Computed values

1. cubic Co₃Fe in Pm-3m: GGA-PBE crystallographic density Dx 8.665 g/cm^3, average nearest-neighbor distance 2.507 Å, lattice parameter along the a axis 3.546 Å, average nearest-neighbor distance at the 12-coordinate Co site 2.507 Å
2. CaCu5-type YCu₅ in P6/mmm: GGA-PBE crystallographic density Dx 7.429 g/cm^3, average nearest-neighbor distance 2.584 Å, lattice parameter along the a axis 5.060 Å, lattice parameter c 4.099 Å, average distance from the Cu site to its first coordination shell 2.521 Å [experiment: a = 5.005, c = 4.097 Å (diffraction)]
3. trigonal Li₃Au₃PAs in P3m1: GGA-PBEsol crystallographic density Dx 9.110 g/cm^3, average nearest-neighbor distance 2.579 Å, lattice parameter along the a axis 4.394 Å, lattice parameter c 7.822 Å, average distance from the Au site to its first coordination shell 2.837 Å
4. trigonal MoSnTe₄ in P3m1: rev-vdW-DF2 crystallographic density Dx 7.068 g/cm^3, average nearest-neighbor distance 2.868 Å, lattice parameter along the a axis 3.804 Å, lattice parameter c 13.60 Å, average nearest-neighbor distance at the 6-coordinate Mo site 2.785 Å
5. rhombohedral Pb₂SnHfO₆ in R3m: GGA-PBEsol crystallographic density Dx 9.610 g/cm^3, average nearest-neighbor distance 2.118 Å, lattice parameter along the a axis 5.795 Å, lattice parameter c 14.39 Å
6. trigonal LaLuSc₂O₆ in P-3m1: GGA-PBEsol crystallographic density Dx 5.979 g/cm^3, average nearest-neighbor distance 2.103 Å, lattice parameter along the a axis 3.621 Å, lattice parameter c 12.22 Å, average nearest-neighbor distance at the 6-coordinate Lu site 2.284 Å
7. tetragonal KGaF₄ in I4/mcm: GGA-PBE crystallographic density Dx 3.203 g/cm^3
8. ScGaO3 in C2/m: GGA-PBEsol crystallographic density Dx 4.917 g/cm^3, average nearest-neighbor distance 1.952 Å, lattice parameter along the a axis 11.06 Å, b lattice parameter 3.072 Å, lattice parameter c 6.696 Å, conventional-cell β 105.1 deg
9. B2NAs in P-6m2: rev-vdW-DF2 crystallographic density Dx 3.419 g/cm^3, average nearest-neighbor distance 1.764 Å, lattice parameter along the a axis 3.055 Å, lattice parameter c 6.644 Å, average nearest-neighbor distance at the 3-coordinate As site 1.764 Å
10. MoCo in P4/mmm: GGA-PBEsol crystallographic density Dx 10.29 g/cm^3, average nearest-neighbor distance 2.600 Å, lattice parameter along the a axis 2.615 Å, lattice parameter c 3.656 Å, average nearest-neighbor distance at the 12-coordinate Co site 2.605 Å
11. AuIn2 in Fm-3m, -1% biaxial strain in the (001) plane: GGA-PBEsol crystallographic density Dx 10.31 g/cm^3, average nearest-neighbor distance 2.816 Å, shortest Au–neighbor distance in the first coordination shell 2.816 Å, largest Au–ligand distance in the first coordination shell 2.816 Å, strain component in the direction normal to (001) 1.085 % [experiment: unstrained AuIn2 (Fm-3m): density 10.3 g/cm³]
12. trigonal SbAl₂P₃ in P3m1: GGA-PBEsol crystallographic density Dx 3.193 g/cm^3, average nearest-neighbor distance 2.404 Å, lattice parameter along the a axis 3.871 Å, lattice parameter c 10.77 Å, average nearest-neighbor distance at the 4-coordinate Sb site 2.748 Å
13. rhombohedral ScGaSe₂Te in R3m: PBE+D3(BJ) crystallographic density Dx 5.591 g/cm^3, average nearest-neighbor distance 2.673 Å, lattice parameter along the a axis 3.821 Å, lattice parameter c 28.20 Å, average nearest-neighbor distance at the 6-coordinate Sc site 2.795 Å
14. tetragonal Sr₂BiNbO₆ in P4/mmm: GGA-PBE crystallographic density Dx 6.113 g/cm^3, average nearest-neighbor distance 2.244 Å, lattice parameter along the a axis 4.278 Å, lattice parameter c 8.508 Å, average nearest-neighbor distance at the 6-coordinate Bi site 2.204 Å
15. γ′-Fe₄C, (001) plane strained biaxially by +2%: GGA-PBE crystallographic density Dx 7.190 g/cm^3, average nearest-neighbor distance 2.039 Å, shortest Fe–neighbor distance in the first coordination shell 1.848 Å, largest Fe–ligand distance in the first coordination shell 2.712 Å, strain component in the direction normal to (001) -1.706 %
16. trigonal Ga₃N₂As in P3m1: GGA-PBEsol crystallographic density Dx 5.885 g/cm^3, average nearest-neighbor distance 2.029 Å, lattice parameter along the a axis 3.419 Å, lattice parameter c 8.700 Å, average nearest-neighbor distance at the 4-coordinate N site 2.026 Å
17. 2H-SnS2 in P-3m1: PBE+D3(BJ) crystallographic density Dx 4.505 g/cm^3, average nearest-neighbor distance 2.584 Å, lattice parameter along the a axis 3.670 Å, lattice parameter c 5.777 Å, min. NN distance for Sn 2.584 Å [experiment: density 4.51 g/cm³ (hexagonal), a = 3.645 Å (CdI2 type (C6))]
18. ZrPtS4 in P2/m: rVV10 crystallographic density Dx 5.432 g/cm^3, average nearest-neighbor distance 2.489 Å, lattice parameter along the a axis 5.749 Å, b lattice parameter 3.669 Å, lattice parameter c 6.011 Å, conventional-cell β 92.16 deg
19. trigonal AgAu₂In₃ in P3m1: GGA-PBEsol crystallographic density Dx 11.32 g/cm^3, average nearest-neighbor distance 2.842 Å, lattice parameter along the a axis 3.288 Å, lattice parameter c 13.26 Å, average nearest-neighbor distance at the 6-coordinate Ag site 2.852 Å
20. CsMgCl3 in P63/mmc: GGA-PBEsol crystallographic density Dx 3.176 g/cm^3, average nearest-neighbor distance 2.713 Å, lattice parameter along the a axis 7.195 Å, lattice parameter c 6.147 Å, average nearest-neighbor distance at the 6-coordinate Mg site 2.492 Å [experiment: density 3.07 g/cm³ (hexagonal, CsNiCl3 type, single crystal, directly measured density), a = 7.26, c = 6.18 Å (single crystal, single-crystal X-ray diffraction)]
21. Ag6O2ClBr in P4/mmm: GGA-PBE crystallographic density Dx 7.002 g/cm^3, average nearest-neighbor distance 2.453 Å, lattice parameter along the a axis 4.554 Å, lattice parameter c 9.088 Å, average nearest-neighbor distance at the 2-coordinate Ag site 2.276 Å
22. ScSbSeTe2 in Cm: PBE+D3(BJ) crystallographic density Dx 6.254 g/cm^3, average nearest-neighbor distance 2.876 Å, lattice parameter along the a axis 13.84 Å, b lattice parameter 3.900 Å, lattice parameter c 9.872 Å, conventional-cell β 93.14 deg
23. InAl5As6 in Cm: GGA-PBE crystallographic density Dx 3.959 g/cm^3, average nearest-neighbor distance 2.491 Å, lattice parameter along the a axis 21.29 Å, b lattice parameter 4.095 Å, lattice parameter c 6.730 Å, conventional-cell β 90.03 deg
24. 2H-TaSe₂ in P6₃/mmc: r2SCAN+D3(BJ) crystallographic density Dx 8.418 g/cm^3, average nearest-neighbor distance 2.593 Å, lattice parameter along the a axis 3.449 Å, lattice parameter c 12.97 Å, min. NN distance for Ta 2.593 Å [experiment: density 8.669 g/cm³ (2H), a = 3.437, c = 12.8 Å (powder XRD)]
25. AuSn2 in Fm-3m: GGA-PBEsol crystallographic density Dx 9.702 g/cm^3, average nearest-neighbor distance 2.890 Å, lattice parameter along the a axis 6.675 Å, average nearest-neighbor distance at the 4-coordinate Sn site 2.890 Å [experiment: AuSn2 (ε, orthorhombic, Pbca): density 10.07 g/cm³]
26. orthorhombic Fe₂Ni in Cmcm: GGA-PBE crystallographic density Dx 8.219 g/cm^3, average nearest-neighbor distance 2.485 Å, lattice parameter along the a axis 3.575 Å, b lattice parameter 11.13 Å, lattice parameter c 3.460 Å
27. hexagonal TaAlN₂ in P-6: GGA-PBE crystallographic density Dx 9.033 g/cm^3, average nearest-neighbor distance 2.034 Å, lattice parameter along the a axis 5.135 Å, lattice parameter c 5.698 Å, average distance from the Al site to its first coordination shell 2.087 Å
28. Cd3Mg5 in Pmm2: GGA-PBEsol crystallographic density Dx 4.474 g/cm^3, average nearest-neighbor distance 3.021 Å, lattice parameter along the a axis 3.231 Å, b lattice parameter 9.743 Å, lattice parameter c 5.409 Å, average nearest-neighbor distance at the 12-coordinate Mg site 3.118 Å
29. tetragonal PdNiAuZn in P4₂22: GGA-PBEsol crystallographic density Dx 12.93 g/cm^3, average nearest-neighbor distance 2.594 Å, lattice parameter along the a axis 6.171 Å, lattice parameter c 5.766 Å
30. tetragonal HfZrGe₂S₈ in P422: GGA-PBEsol crystallographic density Dx 4.982 g/cm^3, average nearest-neighbor distance 2.339 Å, lattice parameter along the a axis 6.326 Å, lattice parameter c 5.593 Å, average nearest-neighbor distance at the 4-coordinate Ge site 2.278 Å
31. monoclinic Sr₂SeSO₂ in Pm: GGA-PBEsol (remark: doubtful: the cells may differ in a second way, such as a distortion that only some of them made, so their differences needn't come from the stated change) crystallographic density Dx 4.240 g/cm^3, average nearest-neighbor distance 2.025 Å
32. Ge4C in I-4m2: GGA-PBE crystallographic density Dx 5.398 g/cm^3, average nearest-neighbor distance 2.271 Å, lattice parameter along the a axis 3.742 Å, lattice parameter c 26.58 Å, average nearest-neighbor distance at the 4-coordinate C site 2.139 Å